YScIn$_2$N$_4$ (space group No. 12), (001) in-plane biaxial strain of -1.2%; r2SCAN; calculated minimum direct energy gap: 2.405 eV
HgYOSe (space group No. 5); r2SCAN0; calculated minimum direct energy gap: 3.449 eV
Cd$_5$HgSe$_4$Te$_2$ (space group No. 156), +4.5% [11$\bar{2}$0] uniaxial strain, lateral dimensions fixed; M06-2X; calculated minimum direct energy gap: 2.812 eV
InAlMo$_2$O$_8$ (space group No. 164), (0001) in-plane biaxial strain of +1%; DD-r2SCANH; calculated minimum direct energy gap: 5.193 eV
GeBi$_2$S$_4$ (space group No. 166); HSE06; calculated minimum direct energy gap: 1.219 eV
alpha-quartz SiO$_2$ (space group No. 154); r2SCAN; calculated minimum direct energy gap: 6.886 eV [lab value: SiO2 (P42/mnm): optical gap = 8.75 eV (single crystal, 290 K, optical absorption threshold)]
Al$_3$P$_2$As (space group No. 21), 4.5 GPa; LDA; calculated minimum direct energy gap: 1.332 eV
H (space group No. 139), 3 GPa; MS0; calculated minimum direct energy gap: 9.128 eV [lab value: H2 (solid, P63/mmc) at ambient pressure: band gap = 15.0 eV (solid molecular hydrogen)]